Calculated properties

| formula | symmetry | system | functional | remark | result | experimental value |
|---|---|---|---|---|---|---|
| triclinic magnesium pyrovanadate | - | uniaxial ε_[010] = +1%, ε⊥ = 0 | r2SCAN | doubtful | effective mass of electrons 5.72 m_0 | - |
| K2NaFeBr6 | Fm-3m | - | mBEEF | not the ground state | net spin moment 0.5 μB per atom | - |
| CaTiSeO6 | P-31c | - | MGGAC | - | effective mass of electrons 1.17 m_0 | - |
| ErSb2O4Cl | P4/mmm | - | PBEsol | - | largest local magnetic moment (spin contribution) 2.833 μ_B | - |
| Li2TlCl5 | I4mm | - | r²SCAN+D3(BJ) | - | median optical transition energy 9.266 eV | - |
| decane (C10H22) | P-1 | - | HSE06+D3 | - | maximum distance from H to its first-shell neighbors 1.097 angstrom | - |
| Ga4Al2PSb5 | P3m1 | +0.75% [1-100] uniaxial strain | HSE06 | - | computed Eg (direct) 0.400 eV | - |
| Rh2AgGe | Fm-3m | - | r2SCAN | - | density of electronic states g(E) within roughly 0.2 eV on either side of the Fermi level 0.390 states/eV per atom; mean Fermi velocity ⟨vF⟩ 5.228 10⁵ m/s; VRH shear modulus G 25.09 GPa; modulus of elasticity (Hill average) 72.24 GPa; c11 255.3 GPa; c12 170.5 GPa | - |
| WTeO6 | R-3 | - | PBEsol | - | median optical transition energy 4.750 eV | - |
| HgCl2 | Cmc21 | - | LDA | doubtful | harmonic average of the effective mass of holes over crystal directions 3.048 m_0 | - |
| Ta6V2Au | Immm | - | GAM | - | density of electronic states g(E) within roughly 0.2 eV on either side of the Fermi level 0.946 states/eV per atom | - |
| caesium iodate (CsIO3) | R3m | - | PET-OMat-S (machine-learned potential) | without LO-TO splitting | ω_max(Γ) 738 cm^-1 | - |
| D03 triiron silicide | - | FM ordering | RPA@PBEsol | doubtful: it includes the strain energy of another functional's geometry | enthalpy of formation -0.2 eV atom⁻¹ | Fe3Si (Fm-3m): formation enthalpy -93.8 kJ/mol, or -0.243 eV/atom (298 K) |
| K2AuCuSe2 | C2/m | (010) plane strained biaxially by +1.5% | HSE06 | - | computed Eg (direct) 2.459 eV; elastic strain energy 2.968 meV atom⁻¹; direction-averaged in-plane stress σip (positive for tension) 0.769 GPa | - |
| PtCo5 | P-62m | - | HSE06 | doubtful: it includes the strain energy of another functional's geometry | enthalpy of formation -0.1 eV atom⁻¹ | - |
| Mn4GaAlN2 | P-6m2 | on the lattice of Ti4GaAlN2 | HSE06 | - | net spin moment 1.8 μB per atom | - |
| UAuGa | P63/mmc | - | SevenNet-0 (machine-learned potential) | - | lowest optical phonon frequency at Γ (imaginary shown as negative) 48.44 cm^-1 | - |
| CeNiSi | P63/mmc | - | r2SCAN | - | atomic volume 19 Å3/atom | - |
| Hf2Pt3Mn3 | Pmmm | - | MACE-MPA-0 (machine-learned potential) | without LO-TO splitting | ω_max(Γ) 218 cm^-1 | - |
| GeBi2Te4 | R-3m | -1.2% [11-20] uniaxial strain | HSE06 | - | computed energy gap 1.0 eV | unstrained GeBi2Te4 (R-3m): band gap 0.2 eV |
| C28H24N2O4S4 | P-1 | at p = 1.5 GPa | HSE06+D3(BJ) | doubtful: the cell isn't fully relaxed | computed energy gap 1.7 eV | - |
| La4As2SbBi | P2/m | +2.4% uniaxial strain along [100] | PBEsol | - | density of electronic states g(E) within roughly 0.2 eV on either side of the Fermi level 0.157 states/eV per atom; elastic strain energy 3.689 meV atom⁻¹; longitudinal stress in uniaxial tension (+) or compression (−) 1.630 GPa | - |
| In4S2SeTe3 | Imm2 | at the lattice parameters of Sb4S2SeTe3 | BEEF-vdW | - | density of electronic states g(E) within roughly 0.2 eV on either side of the Fermi level 0.596 states/eV per atom | - |
| Al3GaS4F4 | P3m1 | - | HSEsol | - | computed energy gap 4.8 eV | - |
| Zn2SSe | Cm | Cm order with 44% unlike pairs | r2SCAN | - | unit-cell edge length a 20.31 angstrom; b-axis lattice constant 3.907 angstrom; lattice parameter c 6.766 angstrom; density 4.758 g/cm3; mean nearest-neighbor separation 2.369 angstrom; angle between the a and c axes of the conventional cell 109.5 degrees | - |
| InB2P3 | P63/m | - | rVV10 | - | c33 27.17 GPa; c44 1.88 GPa; Poisson's ratio (Voigt–Reuss–Hill average) 0.299 | - |
| TaNbRh6 | P4/mmm | (001) plane strained biaxially by -1.5% | HSE06 | - | computed energy gap 0.0 eV | - |
| In3Ag2Co2Sb3 | P3m1 | -1.2% [1-100] uniaxial strain | r2SCAN | - | ⟨ε⊥⟩ 0.494 % | - |
| SnPbGe4Si10 | Amm2 | (010) plane strained biaxially by +1.5% | r2SCAN | - | atomic volume 23 Å3/atom | - |
| Ba2SrCu3In9 | Fmm2 | - | r2SCAN | - | atomic volume 26 Å3/atom | - |
| CoCuAl2 | P4/mmm | - | PET-OMat-S (machine-learned potential) | - | c44 111.3 GPa; Poisson's ratio (Voigt–Reuss–Hill average) 0.296; longitudinal wave velocity of the polycrystalline aggregate 6.230 km s⁻¹; isotropic aggregate VS 3.356 km s⁻¹; θD from elastic constants 481.3 K | - |
| Li2InNiF8 | Cmmm | at p = 9 GPa | PBEsol | doubtful | effective mass of electrons 2.80 m_0 | - |